Within r2SCAN, the (10-11) facet of rhombohedral Ho6BiO12 (R-3) is found to have a surface energy σ of 1.15 J/m^2.

Within r2SCAN+rVV10, from the optical spectrum, rhombohedral Ca3LaIn4 (R-3m) is found to have a Drude plasma frequency of 4.42 eV.

tetragonal HgTeSe2 (P42/ncm) was studied in r2SCAN+rVV10, where its density equals 6.28 g/cm3, its E_compound − E_competing phases equals 103 meV per atom, its E_coh equals 2.19 eV per atom and its DOS(E_F) equals 0.14 per eV per atom.

Within phonons alone in PBEsol, with the spins held in order, at 300 K, Fe4Ni (R-3m) is found to have a resistivity due to electron-phonon scattering at room temperature of 7.43 μΩ cm and a phonon-limited electron mean free path at room temperature of 30.4 nm.

hexagonal VIrBe4 (P63mc) (start: r²SCAN) was studied in G₀W₀@r2SCAN, where its excited-electron lifetime at 2 eV from one-shot GW equals 2.21 fs, its electron IMFP at 2 eV (G0W0) equals 0.7 nm, its quasihole lifetime at 2 eV from one-shot GW equals 8.4 fs, its hole IMFP at 2 eV (G0W0) equals 1.9 nm and its electron IMFP at 5 eV (G0W0) equals 0.6 nm.

Cs3Er5P6S24 (Cc) was studied in HSEsol (remark: 4f moments left out), where its magnetic moment per atom equals 0.00 μB/atom.

Measurements on CaWO4 (I41/a) find a volume of 13.03 Å³/atom (diffraction). scheelite calcium tungstate was studied in r2SCAN+U, where its average volume per atom equals 13.0 Å^3/atom.

The (102) surface of Y3RuGe2 (Pnma) was studied in r2SCAN, where its work function Φ equals 3.14 eV.

triclinic Sr14Nb6O29 (P1) was studied in HSE06, where its calculated direct band gap equals 4.54 eV.

Within r2SCAN, tetragonal CuMg2AlSe4 (I-42m) is found to have an average volume per atom of 23.9 Å^3/atom.

Within r2SCAN, monoclinic BaSr3Zr4O12 (Pm) is found to have a bulk modulus K of 158 GPa.

orthorhombic cesium nitrate (CsNO3) (Pmmn) was studied in AMSET without the carriers' screening of phonons (r2SCAN's bands fitted to HSE06's, with spin-orbit coupling), where its relative contribution of polar optical phonons to hole scattering in the pure crystal at 600 K equals 98 %, its p-type power factor anisotropy at 600 K (AMSET, best-axis peak over worst-axis value at the same doping) equals 33.8, its maximum p-type power factor along the best axis at 600 K from AMSET equals 0.8 μW/(cm K²), its p-type conductivity at p = 10¹⁹ cm⁻³ and 600 K (AMSET) equals 0.00 S/cm and its AMSET-calculated mobility at 600 K for a hole concentration of 10¹⁹ cm⁻³ equals 0.0 cm²/Vs.

The (100) facet of tetragonal Nd5GeSe4 (I4/m) was studied in r2SCAN, where its surface energy σ equals 0.80 J/m^2.

monoclinic AsN9 (P21/c) was studied in HSE06, where its magnetic moment per atom equals 0.00 μB/atom.

The (110) facet of orthorhombic Pd4GeSb (Pnma) was studied in r2SCAN, where its surface energy σ equals 1.03 J/m^2.

Fe3Co3Si2 (R3m) was studied in r2SCAN, where its reflectivity difference ΔR between polarisations at λ = 633 nm equals 0 points, its avg. imaginary dielectric constant from band-to-band transitions (800–2500 nm) equals 7.3, its average C_abs/V of a small sphere in water (λ = 700–1350 nm) equals 6.9 μm² per μm³ and its average C_abs/V of a small sphere in water (λ = 400–700 nm) equals 12.6 μm² per μm³.

Within r2SCAN+rVV10, tetragonal Cs2CdSnSe4 (I-42m) is found to have a modulus of rigidity of 13 GPa and a modulus of elasticity in tension of 32 GPa.

Within r2SCAN+rVV10, monoclinic Na7Cd5 (C2/m) is found to have an intermediate-to-maximum principal plasma frequency ratio of 0.73, a flat-surface absorptance averaged over the solar spectrum of 26 %, a luminous transmittance in daylight (10 nm film) of 39 %, a Q_LSP (−ε′/ε″) at 633 nm of 0.93, a reflectance at 633 nm of 70 % and a reflectivity difference ΔR between polarisations at λ = 633 nm of 39 points.

Within Boltzmann equation in the hybrid HSE06, monoclinic Ca2MnTiO6 (P21/c) is found to have a relative coherence contribution to the lattice thermal conductivity at room temperature (BTE, HSE06) of 15.53 % and a mode-averaged relative phonon linewidth ⟨Γ/ω⟩ (HSE06 + BTE, 300 K) of 2.26 %.

When SrIn2O4 (Pnma) is measured, the volume is 13.10 Å³/atom (diffraction). monoclinic strontium indate (SrIn2O4) (P21/c) was studied in r2SCAN, where its average volume per atom equals 15.0 Å^3/atom.

Within r2SCAN, with a core hole, hexagonal Ti4GaC3 (P63/mmc) (element: C) is found to have an average C 1s binding energy (core-hole method) of 281.61 eV and a range of C 1s core-level binding energies across sites of 0.07 eV.

trigonal ordered Mg0.5Zn0.5O (P3m1) was studied in r2SCAN, for one domain at 0 K, where its magnitude of the longitudinal piezoelectric coefficient d_33 along c equals 16.4 pC/N.

Ti5CN4 (R-3m) was studied in r2SCAN, from the optical spectrum, where its Drude plasma frequency equals 6.48 eV.

orthorhombic HgCdSeS (I212121) was studied in G₀W₀@r2SCAN (with r2SCAN's spin-orbit coupling added), where its calculated direct bandgap E_g,dir (G0W0 with SOC) equals 0.76 eV and its calculated G0W0+SOC direct–fundamental gap difference equals 0.00 eV.